Calculated properties

PBEsol run on GaGeMn in I4/mmm finished: cell volume per atom = 14.4 Å^3/atom
PET-OMat-S (machine-learned potential) run on AlHf4N2Zn in P-6m2 finished: cell volume per atom = 15.8 Å^3/atom
MACE-MPA-0 (machine-learned potential) run on Co2Si in Pnma finished: cell volume per atom = 10.6 Å^3/atom [lab value: volume = 10.89 Å³/atom (diffraction)]
PET-OMat-S (machine-learned potential) run on Co4Al in C2/m finished: cell volume per atom = 11.4 Å^3/atom
PBEsol run on AgAlMg3PdY3 in P-6 finished: cell volume per atom = 22.3 Å^3/atom
r2SCAN run on Ce2PbPd2 in P4/mbm finished: cell volume per atom = 23.4 Å^3/atom [lab value: volume = 24.20 Å³/atom (diffraction)]
PBEsol run on Ag2Pd3Sn in C2/m finished: cell volume per atom = 16.0 Å^3/atom
PBEsol run on Br2ClI3Rb2W in Cm finished: cell volume per atom = 34.4 Å^3/atom
r2SCAN run on ordered Mo0.5W2.5Si in P-4m2 finished: cell volume per atom = 14.8 Å^3/atom
PET-OMAD-S (machine-learned potential) run on As2Cu2Zr in P-3m1 finished: cell volume per atom = 16.7 Å^3/atom
MEAM (force field) run on Fe4MnNi5 in P4/m finished: cell volume per atom = 11.5 Å^3/atom
PBEsol run on Au4MgYZn2 in R-3m finished: cell volume per atom = 17.9 Å^3/atom
r2SCAN run on Ag3Au3O4 in R-3m finished: cell volume per atom = 16.6 Å^3/atom
r2SCAN run on MoNbTa7 in Imm2 finished: cell volume per atom = 17.7 Å^3/atom
HSE06 run on Ba3SrPBr5 in Imm2 finished: cell volume per atom = 38.4 Å^3/atom
r2SCAN run on Ta2PtGe2 in C2/m finished: cell volume per atom = 16.5 Å^3/atom
PBEsol run on SnZr3 in Pm-3m finished: cell volume per atom = 21.5 Å^3/atom [lab value: SnZr3 (Pm-3n): volume = 22.31 Å³/atom (diffraction)]
PET-MAD-S 1.6 (machine-learned potential) run on Al5GaP3Sb3 in Pmm2 finished: cell volume per atom = 24.6 Å^3/atom
GFN1-xTB (tight binding) run on AgCdCuI4 in C2 finished: cell volume per atom = 35.4 Å^3/atom
r2SCAN run on FeGa4IrY2 in Amm2 (remark: not the ground state) finished: cell volume per atom = 18.0 Å^3/atom
r2SCAN run on AuNbTa in P4/nmm finished: cell volume per atom = 17.7 Å^3/atom
r2SCAN run on AuTaZn2 in Cmmm finished: cell volume per atom = 15.7 Å^3/atom
PBEsol run on B8Co4Fe3Pd in P1 finished: cell volume per atom = 7.9 Å^3/atom
PBEsol run on Ag3Pt5Rh in Fmm2 finished: cell volume per atom = 15.3 Å^3/atom
PBEsol run on MgPd5Zn2 in I4/mmm finished: cell volume per atom = 14.3 Å^3/atom
PBEsol run on Lu2O2Se in P-3m1 finished: cell volume per atom = 15.9 Å^3/atom
HSE06 run on CoPTe in Pbca finished: cell volume per atom = 16.7 Å^3/atom
MACE-MPA-0+D3(BJ) (machine-learned potential) run on ordered Sb2S1.5Te1.5 in P2/m finished: cell volume per atom = 27.7 Å^3/atom
HSE06 run on Ag2GeSe4Zn in C2 finished: cell volume per atom = 25.1 Å^3/atom
r2SCAN run on Fe2Mn2Ni3Pd in P4/mmm finished: cell volume per atom = 12.4 Å^3/atom
HSE06 run on Ga4Al2PAs5 in R3 finished: cell volume per atom = 22.4 Å^3/atom
PBEsol run on CoPtTiW in Pmmm finished: cell volume per atom = 13.8 Å^3/atom